{"formula": "PbSi7C4Ge4", "sg": "P3m1", "case": "under an applied pressure of 7.5 GPa", "xc": "LAK", "density of states within about 0.4 eV of the Fermi level [states/eV per atom]": 0.246}
{"formula": "Sc5Al2Sb7", "sg": "C2/m", "xc": "MS2", "density of states within about 0.4 eV of the Fermi level [states/eV per atom]": 0.329}
{"formula": "NbTi3O8", "sg": "Pmm2", "xc": "DFT (PBE)", "remark": "doubtful", "density of states within about 0.4 eV of the Fermi level [states/eV per atom]": 0.335}
{"formula": "MnZn6", "sg": "Cmmm", "xc": "MS2", "density of states within about 0.4 eV of the Fermi level [states/eV per atom]": 0.387, "spin polarisation near the Fermi level [%]": -33.04, "largest spin moment on one atom [μB]": 3.191}
{"formula": "Sr3CoIrO6", "sg": "R-3c", "case": "+4.5% biaxial strain in the (0001) plane", "measured": "unstrained Sr3CoIrO6 (R-3c): ordered moment 3.6 μB (for Co, 4 K, neutron powder diffraction)", "xc": "DFT (PBEsol)", "density of states within about 0.4 eV of the Fermi level [states/eV per atom]": 0.460, "spin polarisation near the Fermi level [%]": -57.88, "largest spin moment on one atom [μB]": 2.596, "mean in-plane stress, positive in tension [GPa]": 9.400}
{"formula": "TiRuO4", "sg": "P21/c", "case": "+3% equibiaxial strain in (010)", "xc": "DFT (PBEsol)", "density of states within about 0.4 eV of the Fermi level [states/eV per atom]": 0.666, "spin polarisation near the Fermi level [%]": -13.47, "largest spin moment on one atom [μB]": 0.318}
{"formula": "Ta2VNb3C6", "sg": "C2/m", "case": "+2.25% equibiaxial strain in (100)", "xc": "r2SCAN meta-GGA", "density of states within about 0.4 eV of the Fermi level [states/eV per atom]": 0.402, "energy relative to the unstrained cell [meV/atom]": 24.43, "mean in-plane stress, positive in tension [GPa]": 15.21}
{"formula": "W3NbSi8", "sg": "P2/m", "xc": "r2SCAN meta-GGA", "density of states within about 0.4 eV of the Fermi level [states/eV per atom]": 0.216}